* zinc-blende InAs (F-43m), +6.75% shear strain between [001] and [110]: PBE+D3(BJ) (remark: without LO-TO splitting) highest zone-center phonon 214 cm⁻¹; vs measured: unstrained InAs (zinc blende, F-43m): highest zone-centre phonon = 217.3 cm⁻¹ (300 K, Raman)
* BeZrSi (P6_3/mmc), -1.5% biaxial strain in the (10-10) plane: r2SCAN (remark: without LO-TO splitting) highest zone-center phonon 694 cm⁻¹
* InTe (P63/mmc), -3.6% biaxial strain in the (0001) plane: PET-OMAD-S+D3(BJ) (machine-learned potential) (remark: without LO-TO splitting) highest zone-center phonon 220 cm⁻¹
* TlI, 2D slab, +1% biaxial strain in its plane: r2SCAN (remark: without LO-TO splitting) highest zone-center phonon 90 cm⁻¹
* cinnabar HgTe, at 3 GPa: MACE-MPA-0 (machine-learned potential) (remark: without LO-TO splitting) highest zone-center phonon 163 cm⁻¹; vs measured: HgTe (zinc blende, F-43m): highest zone-centre phonon = 116 cm⁻¹ (film, 1.5 K, resonant Raman scattering)
* TiGeO4 (F-43m): MACE-MPA-0+D3(BJ) (machine-learned potential) (remark: without LO-TO splitting) highest zone-center phonon 945 cm⁻¹
* Ga4Sb3Bi (P-4m2): PBE (remark: without LO-TO splitting) highest zone-center phonon 208 cm⁻¹
* Sn3La (Pm-3m), on the lattice of LaPb3: PBEsol (remark: without LO-TO splitting) highest zone-center phonon 123 cm⁻¹